First-principles data

## Mg2Al2S3Te2 (P-3m1), external pressure of 4.5 GPa
rVV10 results
calculated smallest valence-to-conduction band gap at the same k-point: 2.576 eV

## CdLuNO (Pmma)
PBEsol results
calculated smallest valence-to-conduction band gap at the same k-point: 0.657 eV

## GaAl2BAs4 (P3m1), on the lattice of GaAl2BP4
HSE06 results
calculated smallest valence-to-conduction band gap at the same k-point: 0.974 eV

## ScInPbCl6 (P312), constrained to the ScInPbBr6 lattice
r2SCANh results
calculated smallest valence-to-conduction band gap at the same k-point: 4.615 eV

## ilmenite-type ZnSnO3 (R-3)
r2SCAN-L results
calculated smallest valence-to-conduction band gap at the same k-point: 1.905 eV
observed: optical gap 3.7 eV (at an unstated temperature, by optical absorption)

## Ga3Al4Sb7 (R3m)
optB86b-vdW results
calculated smallest valence-to-conduction band gap at the same k-point: 0.378 eV

## MgCu2SiOTe3 (Cm)
r²SCAN results
calculated smallest valence-to-conduction band gap at the same k-point: 0.453 eV

## CdHg2ZnS4 (P3m1)
CAM-B3LYP results
calculated smallest valence-to-conduction band gap at the same k-point: 3.775 eV

## Cd3InAlS6 (R3m), on the lattice of Zn3InAlS6
AK13 results
calculated smallest valence-to-conduction band gap at the same k-point: 0.872 eV

## Li2YScSeS3 (Pm)
GW (G0W0 from r2SCAN) results
calculated smallest valence-to-conduction band gap at the same k-point: 3.206 eV

## Ag3TiF7 (R3m), uniaxial [11-20] strain of -1%
PBEsol results
calculated smallest valence-to-conduction band gap at the same k-point: 1.424 eV

## Li2SnGeSe3S (Cm), -0.8% biaxial strain in the (100) plane
HSE06 results
calculated smallest valence-to-conduction band gap at the same k-point: 2.393 eV

## AsS2 (C2/m)
LDA results
calculated smallest valence-to-conduction band gap at the same k-point: 1.022 eV

## Cd4MgZnSe5Te (Cm), -3% biaxial (001) strain at constant perpendicular cell length
r2SCAN0+SOC results
calculated smallest valence-to-conduction band gap at the same k-point: 2.590 eV
energy difference ΔE with respect to the unstrained lattice: 19.64 meV/atom
average in-plane normal stress (+ tensile, − compressive): -3.966 GPa

## SrZn2F6 (P-31m)
HSE06 results
calculated smallest valence-to-conduction band gap at the same k-point: 7.359 eV

## ordered InAs0.2Sb0.8 (I-4m2), constrained to the Ga5AsSb4 lattice
LDA results
calculated smallest valence-to-conduction band gap at the same k-point: 0.259 eV

## Sc5YN6 (Pmmm)
HSE06 results
calculated smallest valence-to-conduction band gap at the same k-point: 0.944 eV

## MgGeO3 (P21/m), +2.4% biaxial strain in the (001) plane
LDA results
calculated smallest valence-to-conduction band gap at the same k-point: 3.210 eV
observed: unstrained MgGeO3 (Pbca): optical gap 5.68 eV (polycrystal, 295 K, diffuse reflectance)

## 2H-ScCuO2, uniaxially strained by +2% along [0001], zero transverse strain
DD-r2SCANH results
calculated smallest valence-to-conduction band gap at the same k-point: 4.157 eV
observed: unstrained ScCuO2 (3-layer polytype, R-3m): optical gap 3.88 eV (powder, UV-vis absorption spectra)

## BeCd2Te3 (P3m1), under biaxial strain of +1.2% in the (0001) plane
GW (G0W0 from r2SCAN) results
calculated smallest valence-to-conduction band gap at the same k-point: 2.113 eV

## ordered Hg0.4Mg0.6S0.8Se0.2 (R3m)
HSE06 results
calculated smallest valence-to-conduction band gap at the same k-point: 1.078 eV

## rhombohedral InSe, +2.25% shear, axes [1-100] and [11-20]
r2SCAN+rVV10 results
calculated smallest valence-to-conduction band gap at the same k-point: 0.795 eV
observed: unstrained InSe (rhombohedral, R3m): smallest direct gap 1.35 eV

## BaScLiSSe2 (Cmcm), -1% biaxial strain in the (100) plane
evGW0@r2SCAN results
calculated smallest valence-to-conduction band gap at the same k-point: 3.104 eV

## double perovskite Sr2AlTaO6 (Fm-3m), +1.2% uniaxial strain along [001]
r²SCAN results
calculated smallest valence-to-conduction band gap at the same k-point: 4.121 eV